formula & symmetry & case & functional & result & expt. \\
\hline
AlHfTi$_6$ & P$\bar{6}$m2, hexagonal & (0001) biaxial strain, ε = +0.5% & PET-OMat-S (machine-learned potential) & lowest optical phonon at the zone centre (negative if imaginary) 43.20 cm⁻¹ & - \\
GaAl2As2Sb & Imm2 & - & BEEF-vdW & lowest optical phonon at the zone centre (negative if imaginary) 70.13 cm⁻¹ & - \\
AlSe & R3m, rhombohedral & - & rev-vdW-DF2 & lowest optical phonon at the zone centre (negative if imaginary) 62.27 cm⁻¹; mean lattice thermal conductivity at 300 K 20.88 W/(m K); lattice thermal conductivity across the c axis at 300 K 30.31 W/(m K); lattice thermal conductivity along the c axis at 300 K 1.995 W/(m K); mean lattice thermal conductivity at 300 K with a single isotope of each element 23.47 W/(m K) & - \\
Ca2H2BrI & P4mm & - & r2SCAN & lowest optical phonon at the zone centre (negative if imaginary) 64.14 cm⁻¹; mean electronic relative permittivity 3.819; long-wavelength refractive index (mean over directions) 1.954; birefringence (extraordinary less ordinary index) -0.068 & - \\
NbTiLa$_2$Ge$_2$ & P$\bar{4}$m2, tetragonal & - & HSE06 & lowest optical phonon at the zone centre (negative if imaginary) 82.20 cm⁻¹ & - \\
Ge$_3$C & R$\bar{3}$m, rhombohedral & - & PBEsol & lowest optical phonon at the zone centre (negative if imaginary) 49.09 cm⁻¹ & - \\
TlKH$_2$I$_4$ & I422, tetragonal & - & PET-MAD-S 1.6 (machine-learned potential) & lowest optical phonon at the zone centre (negative if imaginary) 21.95 cm⁻¹ & - \\
Ge$_2$Se$_3$S & Fmm2, orthorhombic & - & r2SCAN & lowest optical phonon at the zone centre (negative if imaginary) -89.53 cm⁻¹ & - \\
BiCu$_2$LaO$_2$Se$_2$ & P4mm, tetragonal & (100) biaxial strain, ε = +1% & PBEsol & lowest optical phonon at the zone centre (negative if imaginary) 46.60 cm⁻¹ & - \\
GaAuZr & F$\bar{4}$3m, cubic & - & SevenNet-l3i5 (machine-learned potential) & lowest optical phonon at the zone centre (negative if imaginary) 148.5 cm⁻¹ & - \\
ZrVMo & P3m1 & on the lattice of ZrNbMo & PET-OMAD-S (machine-learned potential) & lowest optical phonon at the zone centre (negative if imaginary) 141.0 cm⁻¹ & - \\
scheelite-type HfSiO4 & I41/a & - & r2SCAN & lowest optical phonon at the zone centre (negative if imaginary) 151.1 cm⁻¹; mean lattice thermal conductivity at 300 K 15.52 W/(m K); lattice thermal conductivity across the c axis at 300 K 17.72 W/(m K); lattice thermal conductivity along the c axis at 300 K 11.13 W/(m K); mean lattice thermal conductivity at 300 K with a single isotope of each element 15.62 W/(m K) & HfSiO4 (I41/amd): thermal conductivity 13.3 W/(m K) (polycrystal, 97.6% dense, 303 K, laser flash and hot disk), thermal conductivity 11 W/(m K) (polycrystal, 295 K) \\